DFT results

Crystal & Space group & Theory & Result & experiment \\
\hline
rhombohedral sodium lanthanum telluride (NaLaTe$_2$) & R-3m, no. 166 & hybrid DFT (HSE06) & calculated direct gap E$_g$^dir 2.85 eV & - \\
rhombohedral CaPb(BO$_3$)$_2$ & R-3, no. 148 & HSE06+D3 & calculated direct gap E$_g$^dir 4.53 eV; calculated density 5.33 g/cc; energy relative to competing phases -6 meV/atom & - \\
hexagonal Hg$_2$NBr & - & hybrid DFT (HSE06) & calculated direct gap E$_g$^dir 2.47 eV & - \\
rock-salt MgSe & Fm-3m & hybrid DFT (HSE06) & calculated direct gap E$_g$^dir 3.59 eV & MgSe (zinc blende, F-43m): band gap 4.05 eV (300 K) \\
orthorhombic cerium hafnium oxide (CeHf$_2$O$_6$) & Pmmn, no. 59 & hybrid DFT (HSE06) & calculated direct gap E$_g$^dir 4.01 eV & - \\
cubic beryllium telluride (BeTe) & F-43m, no. 216 & r²SCAN+rVV10 & calculated direct gap E$_g$^dir 4.01 eV & smallest direct gap 4.1 eV (298 K) \\
trigonal mercury zinc fluoride (HgZn$_2$F$_6$) & P-31m, no. 162 & hybrid DFT (HSE06) & calculated direct gap E$_g$^dir 4.34 eV & - \\
rhombohedral silver bismuth telluride (AgBiTe$_2$) & R-3m, no. 166 & hybrid DFT (HSE06) & calculated direct gap E$_g$^dir 1.39 eV & AgBiTe2 (rocksalt (B1), Fm-3m): band gap 0.3 eV \\
Mg2PtO4 & Imma & DFT (r2SCAN) & calculated direct gap E$_g$^dir 1.59 eV & - \\
Cr1 O5 Si1 & Cmc2$_{1}$ & hybrid DFT (HSE06) & calculated direct gap E$_g$^dir 4.21 eV & - \\
trigonal barium magnesium bismuth antimonide (Ba$_3$Mg$_6$Bi$_5$Sb) & P3m1, no. 156 & hybrid DFT (HSE06) & calculated direct gap E$_g$^dir 1.21 eV; calculated density 5.64 g/cc; energy relative to competing phases 2 meV/atom & - \\
KInClF3 & Cmcm & hybrid DFT (HSE06) & calculated direct gap E$_g$^dir 5.73 eV & - \\
rhombohedral Lu$_2$CI$_2$ & R-3m, no. 166 & optB86b-vdW & calculated direct gap E$_g$^dir 0.92 eV & - \\
monoclinic bismuth oxide (BiO$_2$) & C2/c, no. 15 & hybrid DFT (HSE06) & calculated direct gap E$_g$^dir 2.40 eV & optical gap 2.0 eV (at an unstated temperature) \\
monoclinic Hg$_2$Br$_2$ClF & Cm, no. 8 & hybrid DFT (HSE06) & calculated direct gap E$_g$^dir 3.08 eV & - \\
Si(NH2)N & Pca21 & r²SCAN+rVV10 & calculated direct gap E$_g$^dir 4.87 eV & - \\
monoclinic indium rhodium vanadium oxide (InRhV$_2$O$_8$) & C2/m, no. 12 & hybrid DFT (HSE06) & calculated direct gap E$_g$^dir 3.36 eV & - \\
β-V$_2$O$_5$ & - & hybrid DFT (HSE06) & calculated direct gap E$_g$^dir 3.21 eV & V2O5 (Pmmn): smallest direct gap 2.3 eV (powder, diffuse reflectance) \\
hexagonal AuBO$_3$ & P6$_3$/mmc, no. 194 & hybrid DFT (HSE06) & calculated direct gap E$_g$^dir 2.44 eV & - \\
hexagonal thallium yttrium sulfide (TlYS$_2$) & P6$_3$/mmc, no. 194 & hybrid DFT (HSE06) & calculated direct gap E$_g$^dir 3.15 eV & - \\
monoclinic TlInO$_2$Cl$_2$ & P2/c, no. 13 & hybrid DFT (HSE06) & calculated direct gap E$_g$^dir 2.68 eV & - \\
rhombohedral Ba$_2$CaB$_6$O$_{12}$ & R-3, no. 148 & hybrid DFT (HSE06) & calculated direct gap E$_g$^dir 7.33 eV & - \\
monoclinic Pb$_3$Cu$_2$Si$_2$S$_8$ & C2, no. 5 & hybrid DFT (HSE06) & calculated direct gap E$_g$^dir 2.24 eV & - \\
Pb2PdF6 & C2/m & hybrid DFT (HSE06) & calculated direct gap E$_g$^dir 3.69 eV & - \\
trigonal cesium cerium nitride (CsCe$_2$N$_3$) & P-3m1, no. 164 & hybrid DFT (HSE06) & calculated direct gap E$_g$^dir 2.16 eV & - \\
half-Heusler YPtSb & - & hybrid DFT (HSE06) & calculated direct gap E$_g$^dir 0.79 eV & band gap 0.16 eV (high-temperature resistivity) \\
CsNaMg(CO3)2 & R-3 & HSE06+D3 & calculated direct gap E$_g$^dir 5.55 eV; calculated density 3.51 g/cc & - \\
orthorhombic PbVO$_3$Br & Pca2$_1$, no. 29 & hybrid DFT (HSE06) & calculated direct gap E$_g$^dir 2.41 eV & - \\
tetragonal thallium aluminum telluride (TlAlTe$_2$) & I4/mcm, no. 140 & hybrid DFT (HSE06) & calculated direct gap E$_g$^dir 1.01 eV & - \\
BaMg2P2 & P-3m1 & hybrid DFT (HSE06) & calculated direct gap E$_g$^dir 2.50 eV & - \\
rhombohedral PbTi(BO$_3$)$_2$ & R-3, no. 148 & hybrid DFT (HSE06) & calculated direct gap E$_g$^dir 4.02 eV & - \\
monoclinic calcium lead oxide (CaPb$_2$O$_5$) & C2/c, no. 15 & hybrid DFT (HSE06) & calculated direct gap E$_g$^dir 1.78 eV & - \\